Calculated properties

According to r2SCAN+D3(BJ), C10H8I2F2N2Pt in P-1 (at 0.5 GPa) has an atomic volume of 12.8 Å³ per atom. According to r²SCAN, HgPb4SSe4 in I4/m has an atomic volume of 27.9 Å³ per atom. At the PET-OMat-S (machine-learned potential) level, NaCa3Ta4N8 in R-3m shows an atomic volume of 12.1 Å³ per atom. At the PET-OMAD-S+D3(BJ) (machine-learned potential) level, C10H6N2Se2 in P-1 shows an atomic volume of 11.6 Å³ per atom. At the PET-OMat-S (machine-learned potential) level, fcc copper (uniaxially strained by -1.5% along [001]) shows an atomic volume of 11.8 Å³ per atom. As measured, unstrained Cu (Fm-3m) has a volume of 11.81 Å³/atom (diffraction). According to GGA-PBEsol, CoPtNi2Cu4 in I4mm has an atomic volume of 11.5 Å³ per atom. According to PET-MAD-S 1.6 (machine-learned potential), La4Ir3Zn in Pmm2 (uniaxially strained by +1.5% along [100]) has an atomic volume of 24.4 Å³ per atom. At the PET-OMat-S (machine-learned potential) level, Mn2FeAs in F-43m (biaxially strained by +1% in the (110) plane) shows an atomic volume of 11.8 Å³ per atom. According to HSE, Ba2ScRuO6 in Fm-3m (remark: not the ground state) has an atomic volume of 13.4 Å³ per atom. At the BEEF-vdW level, IrNiSi in P4/nmm shows an atomic volume of 12.6 Å³ per atom. According to r2SCAN-L, UPd2Al3 in P6/mmm (remark: not the ground state) has an atomic volume of 17.9 Å³ per atom. At the r²SCAN level, HgGa4As4S in R3m (biaxially strained by -2.4% in the (10-10) plane) shows an atomic volume of 22.6 Å³ per atom. According to rSCAN, BaSrZr2O6 in Imm2 has an atomic volume of 14.4 Å³ per atom. According to r2SCAN+SOC, MoFeIr2 in P4/mmm (-1.2% uniaxial strain along [001]) has an atomic volume of 13.4 Å³ per atom. According to CHGNet 0.3.0 (machine-learned potential), Ba2HfSTe2Se in Immm (biaxially strained by +0.8% in the (010) plane) has an atomic volume of 33.7 Å³ per atom. At the PET-MAD-S 1.6+D3(BJ) (machine-learned potential) level, ZrSn2S4Se2 in C2/m shows an atomic volume of 24.0 Å³ per atom.